Simulation summary

Q: What does PET-MAD-S 1.6 (machine-learned potential) give for ZnMgO2 [Cmmm] (+1% biaxial strain in the (001) plane, other dimensions held)?
A: The energy relative to the unstrained cell is 1.806 meV/atom and the mean in-plane stress, positive in tension is 2.310 GPa.

Task: estimate the SCAN+rVV10 result for Ga2CuNi [I-4m2].
Answer: calculated band gap 0.00 eV

Task: estimate the PET-OMat-S (machine-learned potential) result for Pb2ZnBeSb3P [P1].
Answer: lowest optical phonon at the zone centre (negative if imaginary) 44.62 cm⁻¹

Task: estimate the hybrid DFT (HSE06) result for Mg2Zn3Se4Te [R3m].
Answer: volume 25.7 Å³/atom

Q: What does HSE03 give for Ag4Zn2Ga [Cmmm]?
A: The calculated band gap is 0.00 eV.

Task: estimate the PET-OMAD-S (machine-learned potential) result for AlW [P4/nmm].
Answer: volume 15.2 Å³/atom

Q: What does AM05 give for SnSiC [P-3m1] (on the lattice of GeSiC)?
A: The density of states within about 0.2 eV of the Fermi level is 0.143 states/eV per atom.

Task: estimate the hybrid DFT (HSE06) result for LiClF6 [R-3] (remark: doubtful: it relaxed to a cell whose proportions differ from the given one's by over 8%).
Answer: lowest optical phonon at the zone centre (negative if imaginary) -212.9 cm⁻¹

Q: What does DFT (r2SCAN) give for SnLi2RbCsSe4 [P2]?
A: The energy of formation is -1.20 eV/atom.

Q: What does DFT (PBEsol) give for SnCuPdSc [F-43m]?
A: The energy of formation is -0.66 eV/atom.

Task: estimate the TM result for AlNi2Si [Fm-3m].
Answer: density of states within about 0.2 eV of the Fermi level 0.290 states/eV per atom and mean Fermi velocity 8.034 10⁵ m/s

Task: estimate the hybrid DFT (HSE06) result for Hf5TiS6 [P-62m] (+1% biaxial strain in the (0001) plane).
Answer: volume 16.9 Å³/atom

Task: estimate the AM05 result for Al4NP2As [P-4m2] (on the lattice of Ga4NP2As).
Answer: calculated smallest direct gap 0.773 eV

Q: What does GFN1-xTB (tight binding) give for Ag2HgBr2I2 [P1] (+0.75% biaxial strain in the (010) plane)?
A: The volume is 35.6 Å³/atom.

Task: estimate the hybrid DFT (HSE06) result for YGeS [P4/nmm] (remark: without LO-TO splitting).
Answer: top optical phonon 280 cm-1

Q: What does DFT (r2SCAN) give for Ga3CoLa [I4mm]?
A: The energy of formation is -0.48 eV/atom.

Q: What does vdW-DF3-opt2 give for BCl3 [P63/m] (at 1 GPa)?
A: The volume is 22.4 Å³/atom.
In the lab, BCl3 (P63/m) at ambient pressure shows a volume of 26.21 Å³/atom (diffraction).

Q: What does DFT (r2SCAN) give for Zr5CN4 [P-6m2] (on the lattice of Nb5CN4)?
A: The phonon-limited resistivity at 300 K is 39.4 μΩ cm.

Task: estimate the HSE12s result for Mg2RuIn [P63/mmc].
Answer: calculated band gap 0.00 eV

Task: estimate the PBEsol+DMFT result for Mn2PrSi2 [I4/mmm] (remark: 4f levels left out).
Answer: calculated band gap 0.00 eV

Q: What does DFT (PBEsol) give for AuTaHf [P4/nmm]?
A: The bulk modulus is 171 GPa.

Q: What does PET-OMat-S (machine-learned potential) give for ZnMgCa2Cs4As4 [I-42m]?
A: The bulk modulus is 18 GPa.

Task: estimate the BEEF-vdW result for InSBr [C2/m].
Answer: volume 32.2 Å³/atom

Task: estimate the DFT (r2SCAN) result for LaLuY2O6 [Pm] (+1% uniaxial strain along [100], other dimensions held).
Answer: energy relative to the unstrained cell 0.740 meV/atom and uniaxial stress, positive in tension 1.680 GPa